Calculated properties

## face-centered cubic Au
DFT (PBEsol) results
density of states within about 0.2 eV of the Fermi level: 0.285 states/eV per atom
mean Fermi velocity: 13.38 10⁵ m/s
shear modulus (Hill average): 25.76 GPa
Young's modulus (Hill average): 73.63 GPa
elastic constant C11: 192.9 GPa
elastic constant C12: 164.3 GPa
experimental value: shear modulus 27 GPa (polycrystal, pure, annealed), Young's modulus 80 GPa (fcc, 293 K), C11 192.44 GPa (single crystal, 296.5 K), C12 157 GPa (fcc, single crystal, 298 K)

## BaCu2Se2 (I4/mmm)
WC results
shear modulus (Hill average): 22.44 GPa
Young's modulus (Hill average): 60.27 GPa
elastic constant C11: 115.7 GPa
elastic constant C12: 25.14 GPa
elastic constant C13: 47.48 GPa

## ZrO2 (P42/nmc), +3% uniaxial strain along [001]
PET-OMat-S (machine-learned potential) results
lowest optical phonon at the zone centre (negative if imaginary): 79.85 cm⁻¹

## SiGe11 (P3m1)
PET-MAD-S 1.6 (machine-learned potential) results
elastic constant C44: 33.36 GPa

## 2H-SnS₂ (P-3m1, No. 164), [1-100] axis strained uniaxially by +1%
GW (G₀W₀@PBE) results
calculated band gap: 1.97 eV
experimental value: unstrained SnS2 (2H, P-3m1): band gap 2.2 eV (indirect)

## cubic perovskite PbSnO3 (Pm-3m), at 8 GPa
PET-OMat-S (machine-learned potential) results
volume: 13.4 Å³ per atom
experimental value: PbSnO3 (Fd-3m) at ambient pressure: volume 15.39 Å³/atom (diffraction)

## MgCd₂SeTe₂ (Cm, No. 8), [010] axis strained uniaxially by +3%
DFT (PBE) results
calculated smallest direct gap: 0.815 eV

## BaPb3Al2Nb2O12 (I4mm)
DFT (PBEsol) results
remark: doubtful
hole mass (harmonic mean over directions): 0.897 m_e

## RuPdGe (P4/nmm, No. 129), +3% (001) biaxial strain, out-of-plane dimension fixed
DFT (PBEsol) results
net magnetic moment: 0.00 μB per atom

## TiO₂ (P6₂22, No. 180), pressurized to 6 GPa
r2SCANh results
calculated band gap: 4.98 eV
experimental value: TiO2 (anatase, I41/amd) at ambient pressure: band gap 3.2 eV

## ordered Zr₀.₅Ti₀.₅O₂ (Cm, No. 8), (010) biaxial strain, ε = -1.2%
DFT (PBEsol) results
volume: 13.1 Å³ per atom

## GdCoGe (Pnma, No. 62)
PBE+U results
volume: 18.0 Å³ per atom

## Bi8Te9 (R-3m)
PBE+D3(BJ) results
volume: 33.5 Å³ per atom
experimental value: volume 34.02 Å³/atom (diffraction)

## ScTaSiGe (Pmc2₁, No. 26)
DFT (PBE) results
density of states within about 0.2 eV of the Fermi level: 0.237 states/eV per atom

## CoPtAl₂ (P4/mmm, No. 123), in the CoNiAl₂ lattice
DFT (PBE) results
mean distance to the nearest neighbour: 2.456 Å
mean distance from the Pt site to its 8 nearest neighbours: 2.569 Å

## Pt4Bi7Sb (R3)
DFT (r2SCAN) results
remark: doubtful: it includes the strain energy of another functional's geometry
formation energy: -0.29 eV per atom

## ZrSi2-type HfSi₂
DFT (r2SCAN) results
remark: doubtful: it includes the strain energy of another functional's geometry
formation energy: -0.56 eV per atom

## orthorhombic CaCl2 (Pnnm), -2% biaxial strain in the (100) plane
DFT (PBEsol) results
lattice constant a: 6.319 Å
lattice constant b: 6.274 Å
lattice constant c: 4.043 Å
density: 2.299 g/cm³
mean distance to the nearest neighbour: 2.700 Å
shortest distance from Cl to its first shell of neighbours: 2.700 Å
experimental value: CaCl2 (Pnnm): a = 6.261, b = 6.429, c = 4.167 Å (298 K, X-ray powder diffraction, on the paper's own axes); unstrained CaCl2 (hydrophilite, Pnnm): density 2.15 g/cm³

## HfTaTi₂O₈ (Pmmm, No. 47)
DFT (r2SCAN) results
density: 7.085 g/cm³
mean distance to the nearest neighbour: 1.999 Å
lattice constant a: 3.076 Å
lattice constant b: 6.628 Å
lattice constant c: 6.704 Å
mean distance from the Ta site to its 6 nearest neighbours: 1.998 Å

## TiSnS4 (P3m1)
PBE+D3(BJ) results
volume: 20.6 Å³ per atom

## CuAu-ordered GaInP2 (P-4m2)
HSE06@PBE results
calculated band gap: 1.75 eV
experimental value: Ga0.5In0.5P (alloy, F-43m): band gap 1.9 eV (298 K, direct, random alloy (disordered Ga/In))

## CoCdCr₄O₈ (F-43m, No. 216)
hybrid DFT (HSE06) results
remark: not the ground state
calculated band gap: 4.00 eV

## CSi₂N₄ (P2₁/m, No. 11), [010] axis strained uniaxially by +2%
DFT (PBEsol) results
lattice constant a: 7.181 Å
lattice constant b: 2.812 Å
lattice constant c: 7.255 Å
density: 3.227 g/cm³
mean distance to the nearest neighbour: 1.582 Å
shortest distance from Si to its first shell of neighbours: 1.714 Å

## Li₁₃Sn₅ (P-3m1, No. 164), [1-100] axis strained uniaxially by -0.8%
DFT (r2SCAN) results
density of states within about 0.4 eV of the Fermi level: 0.176 states/eV per atom
energy relative to the unstrained cell: 0.256 meV/atom
uniaxial stress, positive in tension: -0.535 GPa

## B2NP (P-6m2)
rev-vdW-DF2 results
volume: 12.3 Å³ per atom

## CuAl₄ (I4/mmm, No. 139)
MS2 results
density of states within about 0.2 eV of the Fermi level: 0.334 states/eV per atom

## MnSe₂ (Pa-3, No. 205)
LAK results
remark: doubtful
volume: 23.6 Å³ per atom

## ordered Cd₀.₇₅Zn₀.₂₅Se (Cm, No. 8), +2% (010) biaxial strain, out-of-plane dimension fixed
DFT (PBEsol) results
mean distance to the nearest neighbour: 2.575 Å
shortest distance from Cd to its first shell of neighbours: 2.634 Å
longest distance from Cd to its first shell of neighbours: 2.700 Å

## NiAs-type MnTe, [1-100] axis strained uniaxially by -1%
DFT (PBE) results
net magnetic moment: 0.00 μB per atom

## Pb2SnTiO6 (Pmm2), +4.5% shear strain between [100] and [001]
CHGNet 0.3.0 (machine-learned potential) results
energy relative to the unstrained cell: 2.234 meV/atom
shear stress: 0.804 GPa

## Li₄VCr₃O₈ (C2, No. 5)
PBE+U results
volume: 9.2 Å³ per atom

## ordered Mo₀.₇₅W₀.₂₅S₂ (Imm2, No. 44)
DFT (r2SCAN) results
calculated band gap: 0.90 eV